Computed values

Fe3Pt4Ni2 [C2/m]
functional: optB88-vdW
magnetization M: 1.27 μ_B/atom

In2Sc3Se6, thin (010)-oriented layer, about 12 Å thick (on the ordered crystal's own axes)
functional: HSE06
WF: 5.12 eV

InGaAl2N4 [I-42m], neutral In vacancy, 40-atom cell
functional: AM05
net spin magnetization integrated over the cell: 3 Bohr magnetons
maximum local spin moment: 0.421 Bohr magnetons

InGaPAs [P-4m2], Sb substituting for P (next to 4 In), 1 in 8
functional: PBEsol
energy of substitution: 0.71 eV

Ag5Mg4Sn [No. 123], (110) surface, 7.2 Å film
functional: PET-MAD-S 1.6 (machine-learned potential)
surface energy γ: 0.83 J/m2

Al4Co2CuNi [No. 38], V_Al (q = 0) (site 2 of 2), 32-atom cell
functional: r²SCAN+rVV10
near-Fermi-level density of states (DOS, window half-width ≈ 0.4 eV): 0.528 states/eV per atom

Rb5AgSb2 [R-3m], neutral Rb-on-Ag antisite, 32-atom cell
functional: DD-RSH-CAM
theoretical energy gap between occupied and unoccupied states: 1.110 eV

BiN2SnTi4 [No. 187], Sb_Bi, 1 in 4
functional: OFR2
remark: doubtful: it includes the strain energy of another functional's geometry
energy of substitution: -0.67 eV

Cs4Ag2PBi [Amm2], neutral Ag-on-Bi antisite, 32-atom cell
functional: HSE06
theoretical widest band gap in the vicinity of the Fermi level: 0.683 eV
theoretical energy gap between occupied and unoccupied states: 0.683 eV

DyOs2Si2 [I4/mmm]
functional: PBEsol+SOC
near-Fermi-level density of states (DOS, window half-width ≈ 0.4 eV): 1.390 states/eV per atom
maximum local spin moment: 4.590 Bohr magnetons
maximum magnitude of the site-projected orbital moment: 2.577 Bohr magnetons

Al2Ti [No. 65], Zr_Ti, 1 in 12
functional: PBEsol
near-Fermi-level density of states (DOS, window half-width ≈ 0.4 eV): 0.477 states/eV per atom

Ti2Sn [I4/mmm], neutral O interstitial, 27-atom cell
functional: N12
near-Fermi-level density of states (DOS, window half-width ≈ 0.4 eV): 0.979 states/eV per atom

H6IrNaPb [No. 216], (110) surface, 10.4 Å film
functional: LDA
ionisation energy: 5.01 eV

BaCaSi [Pnma], (100) surface, 4.2 Å film
functional: HISS+SOC
ionisation energy: 2.42 eV

α-uranium trioxide [No. 164], (10-10) surface, 13.0 Å film
functional: rVV10+U
theoretical bandgap: 1.77 eV
measured: UO3 (P-3m1): band gap = 2.26 eV (film, UV-vis spectroscopy)

Y4NbN5 [I4], (110) surface, 15.8 Å film
functional: PET-OMat-S (machine-learned potential)
surface energy γ: 1.38 J/m2